Formula & Symmetry & Theory & Cell volume per atom [A^3/atom] & experiment \\
\hline
In5P3As2 & Cm & PET-OMAD-S (machine-learned potential) & 26.5 & - \\
MnRh & Pm-3m & LDA & 12.9 & volume 14.10 Å³/atom (diffraction) \\